Computed values

| Crystal | Symmetry | System | expt. | Method | Computed E_gap [eV] |
|---|---|---|---|---|---|
| PbO | Cmc21, no. 36 | on the lattice of SnO | unstrained PbO (tetragonal alpha-PbO, P4/nmm): band gap = 1.9 eV (optical measurement) | DFT-LDA | 1.41 |
| AuZn2Ga | P4/mmm, no. 123 | - | - | HSE06 hybrid DFT | 0.00 |
| HfGeSi2O8 | P3, no. 143 | +1.6% biaxial strain in the (0001) plane | - | DFT (PBEsol) | 4.49 |
| PbZrO3 | R-3c | +1.5% shear strain between [1-100] and [0001] | - | WC | 2.42 |
| TiZr2S5Se | Cm, no. 8 | - | - | M05-2X | 3.51 |
| Zr4VMo5Ir2 | Amm2 | +1.2% shear strain between [100] and [001] | - | PBEsol+DMFT | 0.00 |
| CN2OSe2 | P212121, no. 19 | at 4 GPa | - | sX-LDA | 0.88 |
| Cd2Pb2Sb3P | C2, no. 5 | - | - | TM | 0.00 |
| EuFCl | P4/nmm, no. 129 | +1% uniaxial strain along [001] | - | r2SCANh | 1.82 |
| W2GaC | P63/mmc, no. 194 | - | - | HSE06 hybrid DFT | 0.00 |
| ScAsSb | P4/nmm, no. 129 | - | - | DFT (PBEsol) | 0.00 |
| MgSO | Imm2, no. 44 | - | - | HSE06 hybrid DFT | 2.06 |
| Ag2In2GaSn3 | C222 | -1% biaxial strain in the (100) plane | - | v2-sregTM | 0.00 |
| MgTe | Fm-3m, no. 225 | +1% uniaxial strain along [001] | unstrained MgTe (phase not stated): band gap = 3.49 eV | r2SCAN meta-GGA | 0.88 |
| SrSn2Te3 | Immm, no. 71 | - | - | HSE06 hybrid DFT | 0.91 |
| NbAgGe2 | P4/nmm, no. 129 | - | - | LAK | 0.00 |
| C7H6As2 | P21 | - | - | r2SCAN+rVV10 | 2.00 |
| Ag2SnTe3 | Cmc21, no. 36 | - | Ag2SnTe3 (phase not stated): band gap = 0.08 eV (electrical) | PBE0-1/3 | 1.63 |
| SrCu2SiS4 | I-42m | - | SrCu2SiS4 (trigonal): band gap = 3.04 eV | evGW0@r2SCAN | 2.39 |
| Ba3As2Sb | P-62m, no. 189 | -1.2% biaxial strain in the (10-10) plane | - | GW (G₀W₀@r2SCAN) | 1.08 |
| 3R-MoS2 | R3m | +6.75% shear strain between [11-20] and [0001] | - | LDA (VWN) | 0.88 |
| SrCaY4O8 | Amm2, no. 38 | - | - | DD-r2SCANH | 5.72 |
| Ag2Cr2O7 | C2/m, no. 12 | - | - | HSE06 hybrid DFT | 1.75 |
| CoSn2 | I4/mcm | +0.8% biaxial strain in the (100) plane | - | PBEsol+DMFT | 0.00 |
| Cs2HfF4I2 | I4/mmm, no. 139 | - | - | r2SCAN meta-GGA | 5.15 |
| PtCu5Al4 | P3m1, no. 156 | - | - | DFT (PBEsol) | 0.00 |
| Pb2HfZrO6 | Fm-3m | - | - | QSGW | 4.17 |
| CaPb2Se3 | I4/mmm | on the lattice of CaPb2S3 | - | PBE0 | 1.73 |
| Ru2AgCu3 | Amm2, no. 38 | +3% uniaxial strain along [001], other dimensions held | - | HSE06 hybrid DFT | 0.00 |
| PbSn5S6 | C2/m, no. 12 | - | - | optB88-vdW | 0.00 |
| PdF2-type NiF2 | - | spins up-up-down-down | NiF2 (P42/mnm): band gap = 9.0 eV | OFR2 | 1.96 |
| As2SO2 | P1, no. 1 | P1 order with 56% unlike pairs | - | HSE06+D3 | 3.74 |